First-principles data

- trigonal Ga5In3Se5Te3 (space group P3m1), +1.5% biaxial strain parallel to (0001): PBE+D3(BJ) volume 28.7 Å³ per atom
- orthorhombic Ba3HfO9Zr2 (space group Cmmm), at the lattice parameters of Ba3HfTi2O9: LAK calculated band gap 4.27 eV
- delafossite CuScO2 (space group R-3m): DFT-PBE volume 13.0 Å³ per atom [measured: volume 12.75 Å³/atom (diffraction)]
- Se2Sn, freestanding sheet, biaxially strained in plane by +2.4%: revPBE electron affinity 5.27 eV
- KSr2AsI2 (space group P-6m2), on the lattice of RbSr2AsI2: PET-OMAD-S (machine-learned potential) (remark: without LO-TO splitting) top optical phonon 192 cm⁻¹
- tetragonal As3In3Sr2 (space group P4mm): PET-OMat-S (machine-learned potential) energy of formation -0.46 eV per atom
- tetragonal Cl4Cs2KLi (space group P4mm): DFT-PBEsol density 2.735 g/cm³, mean distance to the nearest neighbour 2.830 Å, lattice constant a 4.983 Å, lattice constant c 11.10 Å, mean distance from the K site to its 5 nearest neighbours 2.973 Å
- V3Al2N (space group P4132): revPBE density of states within about 0.4 eV of the Fermi level 0.607 states/eV per atom